At the DFT (PBE) level, LiCrAsCl in P3m1 (remark: without LO-TO splitting) shows a highest-frequency Γ mode without LO–TO splitting of 318 1/cm.
According to SevenNet-l3i5 (machine-learned potential), Ni<sub>3</sub>SSe<sub>2</sub> in P3m1 (remark: without LO-TO splitting) has a highest-frequency Γ mode without LO–TO splitting of 358 1/cm.
According to PBE+D3(BJ), Ti4S2Se3Te3 in P3m1 (remark: without LO-TO splitting) has a highest-frequency Γ mode without LO–TO splitting of 363 1/cm.
At the r2SCAN meta-GGA level, Sn<sub>2</sub>SbI in P-6m2 (remark: without LO-TO splitting) shows a highest-frequency Γ mode without LO–TO splitting of 142 1/cm.
According to PET-OMat-S (machine-learned potential), the gold strontium hydride AuSrH<sub>3</sub> in Pm-3m (remark: without LO-TO splitting) has a highest-frequency Γ mode without LO–TO splitting of 916 1/cm.
At the DFT (PBEsol) level, TaNbC2 in R-3m (+2.25% uniaxial strain along [0001], other dimensions held) (remark: without LO-TO splitting) shows a highest-frequency Γ mode without LO–TO splitting of 648 1/cm.
At the DFT (PBEsol) level, ordered GaAs<sub>0.25</sub>Sb<sub>0.75</sub> in P-43m (remark: without LO-TO splitting) shows a highest-frequency Γ mode without LO–TO splitting of 229 1/cm.
At the DFT (PBE) level, Hg2ZnSe3 in I-4m2 (remark: without LO-TO splitting) shows a highest-frequency Γ mode without LO–TO splitting of 185 1/cm.
According to DFT-LDA, Na2Li2TeSe in R3m (remark: without LO-TO splitting) has a highest-frequency Γ mode without LO–TO splitting of 296 1/cm.
At the r2SCAN meta-GGA level, a nanosheet of indium monoselenide (remark: without LO-TO splitting) shows a highest-frequency Γ mode without LO–TO splitting of 227 1/cm.
According to PET-OMAD-S (machine-learned potential), TiW<sub>2</sub>Ge<sub>3</sub>Si<sub>3</sub> in Cm (remark: without LO-TO splitting) has a highest-frequency Γ mode without LO–TO splitting of 368 1/cm.
At the DFT (PBEsol) level, ordered Zr<sub>0.25</sub>Ti<sub>0.75</sub>O<sub>2</sub> in P2/m (-2% biaxial strain in the (010) plane) (remark: without LO-TO splitting) shows a highest-frequency Γ mode without LO–TO splitting of 826 1/cm.
According to DFT (PBEsol), ordered Ga<sub>0.5</sub>Al<sub>0.5</sub>N in P3m1 (+3% uniaxial strain along [0001], other dimensions held) (remark: without LO-TO splitting) has a highest-frequency Γ mode without LO–TO splitting of 662 1/cm.
At the PET-OMAD-S+D3(BJ) (machine-learned potential) level, t-tellurium (+2.4% biaxial strain in the (0001) plane) (remark: doubtful: it relaxed to a cell whose proportions differ from the given one's by over 8%; without LO-TO splitting) shows a highest-frequency Γ mode without LO–TO splitting of 107 1/cm. In the lab, unstrained Te (P3221) shows a highest zone-centre phonon of 142 cm⁻¹ (Raman).
At the PET-OMAD-S+D3(BJ) (machine-learned potential) level, HfSSe in P3m1 (+2% biaxial strain in the (0001) plane, other dimensions held) (remark: without LO-TO splitting) shows a highest-frequency Γ mode without LO–TO splitting of 290 1/cm.
At the SevenNet-l3i5 (machine-learned potential) level, HfWFe2 in P4/mmm (remark: without LO-TO splitting) shows a highest-frequency Γ mode without LO–TO splitting of 214 1/cm.